Compound & Symmetry & Method & Remark & Result & experiment \\
\hline
BBa$_2$Br$_2$Ir$_2$ & I4/mmm, #139 & r²SCAN+rVV10 & the magnetic order is undecided & largest atomic magnetic moment 0.12 μB; spontaneous magnetization 0.02 T; magnitude of the spin polarization at the Fermi level 41 %; energy change from FM to the most stable non-FM ordering 2 meV per magnetic atom & - \\
EuRu2As2 & I4/mmm & r²SCAN & - & largest atomic magnetic moment 6.82 μB; spontaneous magnetization 0.86 T; magnitude of the spin polarization at the Fermi level 32 %; energy change from FM to the most stable non-FM ordering 11 meV per magnetic atom & saturation moment per atom 1.352 μB (polycrystal, 2 K, SQUID magnetometry in 10 kOe) \\
OTeU & P4/nmm, #129 & r²SCAN & - & largest atomic magnetic moment 1.79 μB; spontaneous magnetization 0.38 T; magnitude of the spin polarization at the Fermi level 65 % & ordered moment 2.7 μB (tetragonal, for U, neutron diffraction) \\
CuEuFS & P4/nmm, #129 & r²SCAN & the magnetic order is undecided & largest atomic magnetic moment 6.72 μB; spontaneous magnetization 1.25 T; energy change from FM to the most stable non-FM ordering 0.0 meV per magnetic atom & - \\
CsLaRh4P4 & P4/mmm & r²SCAN & - & largest atomic magnetic moment 0.13 μB; spontaneous magnetization 0.03 T; magnitude of the spin polarization at the Fermi level 31 %; energy change from FM to the most stable non-FM ordering 11 meV per magnetic atom & - \\
CaN & C2/m, #12 & r²SCAN+rVV10 & - & largest atomic magnetic moment 0.25 μB; spontaneous magnetization 0.00 T; energy change from FM to the most stable non-FM ordering -74 meV per magnetic atom & - \\
AcGdLa$_2$O$_6$ & Pm, #6 & r²SCAN & - & largest atomic magnetic moment 6.85 μB; spontaneous magnetization 0.00 T; energy change from FM to the most stable non-FM ordering -1 meV per magnetic atom & - \\
Al$_2$CoNi & Fm-3m, #225 & r²SCAN & - & largest atomic magnetic moment 1.07 μB; spontaneous magnetization 0.30 T; magnitude of the spin polarization at the Fermi level 43 %; energy change from FM to the most stable non-FM ordering 43 meV per magnetic atom & - \\
Al$_4$Mn$_3$Zn & P4/nmm, #129 & r²SCAN & the magnetic order is undecided & largest atomic magnetic moment 3.12 μB; spontaneous magnetization 0.00 T; magnitude of the spin polarization at the Fermi level 0.0 %; energy change from FM to the most stable non-FM ordering -24 meV per magnetic atom & - \\
Cu$_4$ThY$_2$ & Imm2, #44 & r²SCAN & - & largest atomic magnetic moment 0.09 μB; spontaneous magnetization 0.04 T; magnitude of the spin polarization at the Fermi level 1 %; energy change from FM to the most stable non-FM ordering 5 meV per magnetic atom & - \\
perovskite-type BLaRh$_3$ & - & r²SCAN+rVV10 & - & largest atomic magnetic moment 0.19 μB; spontaneous magnetization 0.08 T; magnitude of the spin polarization at the Fermi level 26 %; energy change from FM to the most stable non-FM ordering 2 meV per magnetic atom & - \\
Th2Ni6Ru2P & Amm2 & r²SCAN & the magnetic order is undecided & largest atomic magnetic moment 0.23 μB; spontaneous magnetization 0.05 T; magnitude of the spin polarization at the Fermi level 16 %; energy change from FM to the most stable non-FM ordering 1 meV per magnetic atom & - \\